Computed values

Calculations on the (110) surface of TiTaGe2Si2 (F222) (6.3 Å film) with PBEsol yield an average nearest-neighbor distance of 2.464 angstrom, a z_max − z_min of the slab's atomic positions of 5.965 angstrom and a minimum interatomic distance of 2.423 angstrom.
Calculations on orthorhombic InCd3 (#71) with PET-OMAD-S (machine-learned potential) yield a mean atomic volume of 22.6 Å³ per atom.
Calculations on the (110) surface of MnNi2 (I4/mmm) (7.5 Å film) with PBE yield an E_vac − E_F of 4.44 eV.
Calculations on orthorhombic NiPdSi2 (010) (#26) (5.8 Å film) with PBE (remark: doubtful: it includes the strain energy of another functional's geometry) yield a surface energy per unit area of 1.72 J m-2.
Calculations on HfZrS2Se2 (P-3m1) with rev-vdW-DF2 yield a computed energy of the lowest unoccupied state relative to the highest occupied state of 0.102 eV.
With PET-OMAD-S+D3(BJ) (machine-learned potential), we obtain for a two-dimensional crystal of I-copper tungsten sulfide (2 layers) a cleavage energy of 0.61 J m-2.
Experimentally, CdO (fcc, Fm-3m) has a formation enthalpy of -258.2 kJ/mol (298 K). Calculations on cubic CdO (cadmium monoxide) (#216) with SevenNet-l3i5 (machine-learned potential) yield an E_form of -1.00 eV per atom.
Calculations on trigonal NbVCN (11-20) (#156) (4.3 Å film) with PBE (remark: doubtful: it includes the strain energy of another functional's geometry) yield a surface energy per unit area of 2.82 J m-2.
Experiment gives undoped SrTiO3 (perovskite, I4/mcm) a band gap of 3.26 eV (single crystal, 3 K, optical absorption). Calculations on a neutral Ti antisite on the Sr site (Ti_Sr) in antiferrodistortive strontium titanium oxide (40-atom cell) with B3LYP (remark: doubtful: the moment doesn't fit the electron count, so bands are partly filled on this k-mesh) yield a computed max. energy gap near E_F of 1.745 eV, a computed energy of the lowest unoccupied state relative to the highest occupied state of 0.000 eV, a total spin moment per cell of 0.750 μB and a highest spin magnetic moment among all atomic sites of 0.929 μB.
With WC, we obtain for full-Heusler AlCo2Cr (110) (4.0 Å film) an E_vac − E_F of 4.75 eV.
Calculations on a sheet of InGaO2 with r2SCAN+D3(BJ) (remark: doubtful) yield a CBM depth below vacuum of 6.52 eV.
Calculations on monoclinic TiZrHfSiO8 (#3) with PBEsol yield a mean interatomic distance between titanium and its 6 nearest neighbouring atoms of 1.974 angstrom and a mean interatomic distance between silicon and its 6 nearest neighbouring atoms of 1.821 angstrom.
Calculations on a two-dimensional crystal of orthorhombic chromous iodide (2 layers) with LDA (remark: doubtful) yield a highest spin magnetic moment among all atomic sites of 3.920 μB.
With PBEsol, we obtain for a sheet of Ge4Se3S an average nearest-neighbor distance of 2.465 angstrom, a thickness between the outermost atoms of 2.641 angstrom, a unit-cell parameter a of 7.807 angstrom, a unit-cell edge length b of 8.098 angstrom, a mean interatomic distance between selenium and its 3 nearest neighbouring atoms of 2.614 angstrom and a mean interatomic distance between sulfur and its 3 nearest neighbouring atoms of 2.466 angstrom.
In the lab, Ag (Fm-3m) shows a mean surface energy of 1.14 J/m² (crystal-vapor). With SCC-DFTB (tight binding), we obtain for the (11-20) surface of hcp Ag (P63/mmc) (8.6 Å film) a surface energy per unit area of 1.20 J m-2.
Calculations on orthorhombic BaSiN2 (001) (#64) (7.7 Å film) with PBE yield a CBM depth below vacuum of 1.36 eV.
Measurements on GaN (P63mc) find an ionisation energy of 7.5 eV (p-type; sum of electron affinity and band gap). With PBEsol+D3(BJ), we obtain for wurtzite gallium mononitride (10-10) (#186) (11.0 Å film) an ionization potential (IP) of 5.77 eV.
With PBE+D3, we obtain for rhombohedral ZnK4P2 (11-20) (#166) (14.2 Å film) a CBM depth below vacuum of 2.35 eV.
With PBE, we obtain for rhombohedral AlGaNP (#160) a unit-cell parameter a of 3.553 angstrom and a lattice parameter c of 17.50 angstrom.
Calculations on Te substituting for Bi (Te_Bi) in trigonal Bi2Mg2Ba (#164) (1 in 12) with AM05 (remark: doubtful: it includes the strain energy of another functional's geometry) yield a substitution energy of -0.51 eV.
Calculations on Nb substituting for Ta (Nb_Ta) (site 2 of 3) in monoclinic Ta2HfC3 (#10) (12.5% Nb) with r2SCAN yield a unit-cell parameter a of 5.532 angstrom, a unit-cell edge length b of 3.197 angstrom, a lattice parameter c of 7.820 angstrom, a mean distance between the dopant and its 6 nearest neighbours of 2.272 angstrom and a relative change in mean atomic volume of 0.114 %.
With PBEsol, we obtain for hexagonal VGaC2 (#186) a computed band gap E_g of 0.42 eV.
With LDA, we obtain for a two-dimensional crystal of monoclinic CdMgI4 (#12) (1 layer) a CBM depth below vacuum of 4.35 eV.
Calculations on monoclinic HfCs2S3 (010) (#11) (7.7 Å film) with HSE06@PBE yield an ionization potential (IP) of 4.99 eV.